formula, symmetry, case, method, theoretical band gap [eV], experiment
GeSiN2O, P21, -, DFT-HSE06, 5.4, -
Li5Sn2, R-3m, -, DFT-PBE, 0.0, -
ordered W0.5Mo0.5O2, Cmmm, -, DFT-PBE, 0.0, -
alpha-Co, -, "(10-10) face, d_slab = 8.6 Å", DFT-PBEsol, 0.0, "bulk Co (P63/mmc): band gap 0 eV (a metal, no gap)"
M-YTaO4, -, "(0 1 0) face, d_slab = 11.1 Å", DFT-PBE, 3.7, "bulk YTaO4 (C2/c): optical gap 5.0 eV (single crystal, absorption edge from Tauc plots of polarized transmittance)"
B3 AlAs, -, -, DFT-HSE06, 2.1, band gap 2.16 eV (approximate)
Sb2Te3, R-3m, "free-standing 2D crystal, 3-layer-thick film", PBE+D3, 0.3, "bulk Sb2Te3 (tetradymite, R-3m): band gap 0.3 eV (298 K)"
ordered Sb2Se1.5Te1.5, C2/m, "(0 1 0) face, d_slab = 4.2 Å", PBE+D3(BJ), 1.5, bulk Sb2Se1.5Te1.5 (alloy): optical gap 0.09 eV (optical properties)
clausthalite (PbSe), -, "(0 0 1) face, d_slab = 15.3 Å", WC, 0.6, "bulk PbSe (halite, Fm-3m): band gap 0.27 eV"
ordered Mo0.5W0.5S2, -, free-standing 2D crystal, GFN1-xTB (tight binding), 1.7, -
LaBiAl2O6, I-42m, "(1 0 0) face, d_slab = 10.7 Å", DFT (LDA), 2.3, -
AlBNP, P3m1, "(11-20) face, d_slab = 7.9 Å", DFT-PBEsol, 1.7, -
α-GeSe, Pnma, "sheet, 2 layers", HSE06@PBE, 1.5, "GeSe (Pnma): band gap 1.26 eV (nanostructure, 4 layers, diffuse reflectance)"
Sc4C3N, Pm-3m, -, DFT-PBEsol, 0.0, -
gamma-InSe, R3m, "sheet, 2 layers", r2SCAN+D4, 1.4, "InSe (R3m): band gap 1.62 eV (nanostructure, 4 layers, 300 K, Photoluminescence)"
MgCdZn2S4, Cm, "(0 1 0) face, d_slab = 7.8 Å", DFT-HSE06, 3.6, -